Calculated properties

RhZn3 [Pm-3m] by DFT-r2SCAN → heat of formation -0.36 eV/atom
rhombohedral Ba2GaTaO6 [R-3m, no. 166] by DFT-r2SCAN → heat of formation -2.97 eV/atom
monoclinic Ni2Rh4IrPt2 [C2/m, no. 12] by DFT-r2SCAN → heat of formation 0.00 eV/atom
monoclinic BaAgPuO5 [C2/c, no. 15] by DFT-r2SCAN → heat of formation -2.24 eV/atom
triclinic C12H20OS4 [P-1, no. 2] by r²SCAN+rVV10 → heat of formation -0.10 eV/atom
triclinic LiMn2(P2O7)2 [P1, no. 1] by r²SCAN+U → heat of formation -2.27 eV/atom
triclinic C13H21BrN2O [P-1, no. 2] by r²SCAN+rVV10 → heat of formation -0.21 eV/atom
monoclinic Na2Mn2PaSe6 [C2/m, no. 12] by r²SCAN+rVV10 → heat of formation -1.23 eV/atom
triclinic C16H14N2O3S [P-1, no. 2] by r²SCAN+rVV10 → heat of formation -0.17 eV/atom
monoclinic Ta3Mo5 [P2/m, no. 10] by DFT-r2SCAN → heat of formation -0.18 eV/atom
Mg4Ag2Ga [R-3m] by DFT-r2SCAN → heat of formation -0.11 eV/atom
CaMgAuAl [C2/m] by DFT-r2SCAN → heat of formation -0.56 eV/atom
Mn3Bi2Se2 [C2/m] by DFT-r2SCAN → heat of formation -0.37 eV/atom
orthorhombic RbK2Br3 [Immm, no. 71] by r²SCAN+rVV10 → heat of formation -1.98 eV/atom
Sc2Rh5AuB2 [P4/mbm] by DFT-r2SCAN → heat of formation -0.75 eV/atom
hexagonal CaPdIn [P-62m, no. 189] by DFT-r2SCAN → heat of formation -0.75 eV/atom
tetragonal LaFeIrSi2 [I-4m2, no. 119] by DFT-r2SCAN → heat of formation -0.80 eV/atom
orthorhombic strontium plumbate by DFT-r2SCAN → heat of formation -1.93 eV/atom; vs lab value: formation enthalpy -949.4 kJ/mol (powder, 298.15 K, isoperibol solution calorimetry in 6M HCl)
monoclinic RaBiO3 [C2/m, no. 12] by DFT-r2SCAN → heat of formation -1.94 eV/atom
Zr8C3N3S2 [P-3m1] by DFT-r2SCAN → heat of formation -1.57 eV/atom
trigonal Y3BiS2 [P-3m1, no. 164] by DFT-r2SCAN → heat of formation -1.82 eV/atom
Mg8Rh2Cu [C2/m] by DFT-r2SCAN → heat of formation -0.23 eV/atom
monoclinic C12H14N6O [Cc, no. 9] by r²SCAN+rVV10 → heat of formation 0.01 eV/atom
ScMn6Ga6 [Imm2] by DFT-r2SCAN → heat of formation -0.28 eV/atom